First-principles data

At the PBEsol level, BaSn2O3 [C2/c] shows a lowest optical phonon at the zone centre (negative if imaginary) of 40.76 cm⁻¹, a mean electronic relative permittivity of 6.203 and a long-wavelength refractive index (mean over directions) of 2.491.
According to r2SCAN, ZrTi3Ag2Cu2 [#107] has a volume of 16 Å³/atom.
At the LDA level, PbIn4P4Se [#160] (remark: doubtful: it includes the strain energy of another functional's geometry) shows an energy of formation of -0.1 eV/atom.
According to HSE06, MnP-type platinum silicide has a volume of 15 Å³/atom. In the lab, it shows a volume of 14.79 Å³/atom (diffraction).
According to B3LYP+SOC, W2MoS5Te [Cm] has a calculated band gap of 1.9 eV.
At the LDA level, Cs2TlInBr4 [#10] shows a volume of 38 Å³/atom.
According to SevenNet-0 (machine-learned potential), SrNiSiN [P4/nmm] (remark: doubtful: it relaxed to a cell whose proportions differ from the given one's by over 8%) has an energy of formation of -0.7 eV/atom.
According to HSE06, K2HfWO6 [Fm-3m] (remark: doubtful) has a hole mass (harmonic mean over directions) of 1.504 m_e.
According to PBEsol, Ba2RuH6 [#225] has a hole mass (harmonic mean over directions) of 4.728 m_e, a shear modulus (Hill average) of 21.15 GPa, a Young's modulus (Hill average) of 54.89 GPa, an elastic constant C11 of 83.54 GPa and an elastic constant C12 of 25.99 GPa.
According to PET-OMAD-S+D3(BJ) (machine-learned potential), TeSe2 [#5] (-0.75% (010) biaxial strain) (remark: doubtful: it relaxed to a cell whose proportions differ from the given one's by over 8%) has an energy relative to the unstrained cell of -11.42 meV/atom and a mean in-plane stress, positive in tension of 0.030 GPa.
According to r2SCAN, Na2HgSnS3Te [#8] (using the Ag2HgSnS3Te cell parameters) (remark: without LO-TO splitting) has a top optical phonon of 366 cm-1.
According to PBEsol, FeB-type hafnium monosilicide [#62] has a density of states within about 0.2 eV of the Fermi level of 0.223 states/eV per atom, a shear modulus (Hill average) of 101.1 GPa, a Young's modulus (Hill average) of 251.1 GPa, a Poisson's ratio (Hill average) of 0.241, a longitudinal speed of sound in a polycrystal of 5.376 km/s and a transverse speed of sound in a polycrystal of 3.138 km/s.
According to PET-OMAD-S (machine-learned potential), AgPSnS4 [Imma] has a lowest optical phonon at the zone centre (negative if imaginary) of -153.2 cm⁻¹.
According to PBEsol, Lu2YBiO6 [R3] has a lowest optical phonon at the zone centre (negative if imaginary) of 101.9 cm⁻¹, a mean electronic relative permittivity of 5.019, a long-wavelength refractive index (mean over directions) of 2.240 and a birefringence (extraordinary less ordinary index) of -0.060.
According to vdW-DF2, MgScCoNi3 [#160] (remark: doubtful: it includes the strain energy of another functional's geometry) has an energy of mixing from MgScNi4 and MgScCo4 in the F-43m structure of 24.67 meV/atom.
According to r2SCAN+D3(BJ), RbCa2Cl5 [#71] (3 GPa) has a volume of 24 Å³/atom.
According to DD-r2SCANH, SrSnS2 [R-3m] (on the lattice of SrPbS2) has a calculated smallest direct gap of 2.178 eV.
According to PET-OMAD-S (machine-learned potential), Mg2Cd2HgTe5 [#160] has a lowest optical phonon at the zone centre (negative if imaginary) of 13.91 cm⁻¹, a mean lattice thermal conductivity at 300 K of 1.710 W/(m K), a lattice thermal conductivity across the c axis at 300 K of 1.987 W/(m K), a lattice thermal conductivity along the c axis at 300 K of 1.155 W/(m K) and a mean lattice thermal conductivity at 300 K with a single isotope of each element of 1.728 W/(m K).
According to r2SCAN, GeSi3C3Sn [#6] (remark: without LO-TO splitting) has a top optical phonon of 782 cm-1.
According to PET-OMat-S (machine-learned potential), Ta3Fe [#123] (remark: without LO-TO splitting) has a top optical phonon of 223 cm-1.
At the r2SCAN level, Al2GaP3 [#146] (remark: without LO-TO splitting) shows a top optical phonon of 439 cm-1.
According to SevenNet-0 (machine-learned potential), Sc2RuNi [#123] (remark: without LO-TO splitting) has a top optical phonon of 251 cm-1.
According to r2SCAN+rVV10, CdZnAl3InO8 [Cm] has an energy of mixing from CdZnIn4O8 and CdZnAl4O8 in the R3m structure of 53.69 meV/atom.
According to r2SCAN, Sc2YAlN4 [P3m1] has a volume of 14 Å³/atom.